Computed values

- monoclinic Y3Cu4ScW8O32 (C2, monoclinic): HSE06 calculated band gap Eg 2.37 eV
- Ti2Pd5Ag4Pb (P4/mmm): r2SCAN calculated band gap Eg 0.00 eV
- tetragonal Ag16CdB15Se32 (I-4, tetragonal): r2SCANh calculated band gap Eg 0.00 eV
- Mn2Ga2S5 (P-3m1): r2SCAN+rVV10 calculated band gap Eg 0.79 eV; vs measured: band gap = 1.58 eV (powder, diffuse reflectance)